Calculated properties

PBE gives GeSi3 (R3m, No. 160) a lowest Γ-point phonon frequency excluding acoustic modes (imaginary reported as negative) of 96.69 1/cm. PET-OMat-S (machine-learned potential) predicts that Al4In4Sb5As3 (P3m1, No. 156) has a lowest Γ-point phonon frequency excluding acoustic modes (imaginary reported as negative) of 20.32 1/cm. PET-OMat-S (machine-learned potential) gives A-type Lu2O3 (P-3m1) (+1.5% biaxial strain in the (0001) plane) a lowest Γ-point phonon frequency excluding acoustic modes (imaginary reported as negative) of 101.0 1/cm. LDA predicts that Ge3Si (P-6m2) (+3% uniaxial strain along [0001], other dimensions held) has a lowest Γ-point phonon frequency excluding acoustic modes (imaginary reported as negative) of 53.35 1/cm. SevenNet-0+D3(BJ) (machine-learned potential) predicts that Sc3AlN4 (P-43m, No. 215) (uniaxially strained by +1.5% along [110], zero transverse strain) has a lowest Γ-point phonon frequency excluding acoustic modes (imaginary reported as negative) of 212.5 1/cm. PET-OMAD-S (machine-learned potential) gives HgCdSTe (P3m1, No. 156) (-0.75% [11-20] uniaxial strain) a lowest Γ-point phonon frequency excluding acoustic modes (imaginary reported as negative) of 19.86 1/cm. PBE gives TaNbC2 (P-6m2, No. 187) a lowest Γ-point phonon frequency excluding acoustic modes (imaginary reported as negative) of 206.6 1/cm. PET-OMAD-S (machine-learned potential) predicts that AgZnH2 (P4/mmm, No. 123) has a lowest Γ-point phonon frequency excluding acoustic modes (imaginary reported as negative) of -434.9 1/cm. PET-OMat-S (machine-learned potential) predicts that NaFeAs (P4/nmm) (+1% uniaxial strain along [001]) has a lowest Γ-point phonon frequency excluding acoustic modes (imaginary reported as negative) of 121.3 1/cm. PBE predicts that Li2PdO2 (Immm, No. 71) (+2% (100) biaxial strain) has a lowest Γ-point phonon frequency excluding acoustic modes (imaginary reported as negative) of 210.9 1/cm and a mean clamped-ion dielectric constant of 5.269. PBE gives Ca2Mg4AsBi3 (Cm) a lowest Γ-point phonon frequency excluding acoustic modes (imaginary reported as negative) of 39.05 1/cm. PET-OMat-S (machine-learned potential) gives SiGe (Pmma, No. 51) (+0.5% (001) biaxial strain) a lowest Γ-point phonon frequency excluding acoustic modes (imaginary reported as negative) of 103.5 1/cm. GFN1-xTB (tight binding) predicts that SnSi2Ge3 (Imm2, No. 44) (+2.4% (001) biaxial strain) has a lowest Γ-point phonon frequency excluding acoustic modes (imaginary reported as negative) of 55.72 1/cm. PET-OMat-S (machine-learned potential) gives PbAl4 (R-3m, No. 166) a lowest Γ-point phonon frequency excluding acoustic modes (imaginary reported as negative) of 28.20 1/cm. PBEsol predicts that RhAl2 (Fm-3m, No. 225) has a lowest Γ-point phonon frequency excluding acoustic modes (imaginary reported as negative) of 254.4 1/cm. PET-OMAD-S (machine-learned potential) predicts that YAlGa2N4 (Cm) has a lowest Γ-point phonon frequency excluding acoustic modes (imaginary reported as negative) of 107.2 1/cm. SevenNet-0 (machine-learned potential) predicts that CdHgZn2S4 (P3m1, No. 156) (+2.4% (0001) biaxial strain) has a lowest Γ-point phonon frequency excluding acoustic modes (imaginary reported as negative) of 31.58 1/cm. EAM (force field) predicts that Co3Pt (Pm-3m) (at 20 GPa) has a lowest Γ-point phonon frequency excluding acoustic modes (imaginary reported as negative) of 169.1 1/cm. PET-OMat-S (machine-learned potential) gives Ba2BiVO6 (P4/mmm) a lowest Γ-point phonon frequency excluding acoustic modes (imaginary reported as negative) of -280.0 1/cm. SevenNet-0 (machine-learned potential) gives HfNbSi2O8 (I-4, No. 82) a lowest Γ-point phonon frequency excluding acoustic modes (imaginary reported as negative) of 132.3 1/cm. PBEsol gives LaTaO4 (lanthanum orthotantalate) (P-4m2, No. 115) (lattice fixed to that of YTaO4) a lowest Γ-point phonon frequency excluding acoustic modes (imaginary reported as negative) of -152.7 1/cm. PET-OMat-S (machine-learned potential) predicts that Re2CuGa (P4/mmm, No. 123) has a lowest Γ-point phonon frequency excluding acoustic modes (imaginary reported as negative) of 93.36 1/cm. PBEsol gives K2MgO2 (Immm, No. 71) (lattice fixed to that of K2PdO2) a lowest Γ-point phonon frequency excluding acoustic modes (imaginary reported as negative) of 78.29 1/cm. PET-OMat-S (machine-learned potential) gives NbMo5N6 (C2/m, No. 12) a lowest Γ-point phonon frequency excluding acoustic modes (imaginary reported as negative) of 150.3 1/cm. PBE predicts that ringwoodite (dimagnesium silicate) has a lowest Γ-point phonon frequency excluding acoustic modes (imaginary reported as negative) of 196.2 1/cm. PBEsol gives Li2O (Fm-3m) a lowest Γ-point phonon frequency excluding acoustic modes (imaginary reported as negative) of 450.6 1/cm and a mean clamped-ion dielectric constant of 2.956. In the lab, Li2O (Fm-3m) shows an electronic permittivity of 2.68 (infrared reflectivity). SevenNet-l3i5 (machine-learned potential) gives NbV3O8 (C222, No. 21) a lowest Γ-point phonon frequency excluding acoustic modes (imaginary reported as negative) of -370.6 1/cm. MACE-MPA-0 (machine-learned potential) gives YSc3Ga3N7 (I4mm, No. 107) a lowest Γ-point phonon frequency excluding acoustic modes (imaginary reported as negative) of -291.5 1/cm. PBEsol predicts that a 2D slab of Sb2SeTe2 (strained +0.75% along both in-plane axes) has a lowest Γ-point phonon frequency excluding acoustic modes (imaginary reported as negative) of 50.11 1/cm. PBE+D3(BJ) gives rhombohedral molybdenum(IV) sulfide (strained +0.75% in shear between [0001] and [11-20]) a lowest Γ-point phonon frequency excluding acoustic modes (imaginary reported as negative) of 285.6 1/cm. MACE-MPA-0 (machine-learned potential) gives Cs2AgBiCl6 (Fm-3m) (on the lattice of Cs2AgInCl6) a lowest Γ-point phonon frequency excluding acoustic modes (imaginary reported as negative) of -36.28 1/cm. PBEsol predicts that SnSiO4 (C2/m, No. 12) has a lowest Γ-point phonon frequency excluding acoustic modes (imaginary reported as negative) of -80.22 1/cm.